Simulation summary

- Na2Li2Ca8BiSb3O4 [Pmmm], carriers: both: HSE06 min[E_CB2(k) − E_CB1(k)] for k near the CBM (HSE06, up to 5 eV) 1.31 eV, hole mass mh along the lowest-mass direction with the HSE06 hybrid functional 0.08 m_0, largest eigenvalue of the HSE06 hole effective mass tensor 0.52 m_0, assured valence-band density of states effective mass at the HSE06 level 0.25 m_0, hole Fermi surface complexity factor (HSE06) 1.6, assured Nv*K* for holes (HSE06) 1.6
- PbLi2SiTe4 [I-42m, tetragonal]: r2SCAN+rVV10 net magnetic moment μ 0.00 μB per atom
- TiRuZnSi (titanium ruthenium zinc silicide) [F-43m, cubic]: r2SCAN mass per unit volume 7.43 g/cm3, cohesive energy 4.71 eV per atom
- Al2MgSiN4 [Cmc21, orthorhombic]: r2SCAN+rVV10 average volume per atom 10.4 Å³ per atom
- HfZrCu intermetallic [C2/m, monoclinic], (201)-oriented surface: r2SCAN surface energy 1.99 J/m2
- NbTlI3BrCl2(021) slab [P1, triclinic]: r2SCAN+rVV10 surface energy 0.16 J/m2
- Gd2O3 (gadolinia) [P-1, triclinic]: r2SCAN formation energy -3.69 eV per atom; vs experiment: Gd2O3 (Ia-3): formation enthalpy = -1820 kJ/mol
- Ni3GeO5 [P-31m, trigonal]: r2SCAN+U G-modulus 44 GPa, Young's modulus (Y) 116 GPa
- NaF (sodium fluoride) [P63/mmc, hexagonal], temperature: 300: Boltzmann equation in PET-MAD, on a structure that the potential relaxed and DFT didn't relative coherence contribution to the lattice thermal conductivity at 300 K (BTE, machine-learned potential) 4.02 %, fractional four-phonon scattering rate Γ4/Γ_tot of heat-carrying phonons at 300 K from the Boltzmann transport equation (BTE) using an ML interatomic potential 25.0 %, phonon mean free path at 50% cumulative lattice thermal conductivity at 300 K (BTE, machine-learning potential) 10.0 nm, lattice thermal conductivity along the a axis at 300 K from the Boltzmann transport equation with a machine learning interatomic potential 9.44 W/m·K, lattice thermal conductivity κb at 300 K from BTE calculations with an ML potential 9.44 W/m·K, lattice thermal conductivity κL in the c direction at 300 K from the phonon BTE with a machine learning interatomic potential 8.58 W/m·K; vs experiment: NaF (Fm-3m): thermal conductivity = 16.5 W/(m K) (300 K), thermal conductivity = 10.5 W/(m K) (polycrystal, 273 K, pressed compact)
- LuBO3 (lutetium borate) [Cmcm, orthorhombic]: PBE0 formation energy -3.09 eV per atom
- GaCr5Se8 (gallium chromium selenide) [C2/m, monoclinic], (20-1)-oriented surface: r2SCAN E_vac − E_VBM 5.04 eV
- BaZnBr4 (barium zinc bromide) [Pnna, orthorhombic], (001)-oriented surface: r2SCAN surface energy 0.14 J/m2